Calculated properties

According to GGA-PBEsol, Co₃ScB₂ (P6/mmm) has a density of 6.789 g/cm³, a mean distance to the nearest neighbour of 2.154 Å, a lattice constant a of 4.840 Å, a lattice constant c of 2.935 Å and a mean distance from Co to its 4 nearest neighbours of 2.026 Å. In experiments on Co3ScB2 (P6/mmm), a = 4.889, c = 2.977 Å (diffraction). At the HSE06 level, ordered PbMgSnTe₁.₅Se₁.₅ (Pc) (2/2 superlattice) shows a computed band gap of 0.64 eV.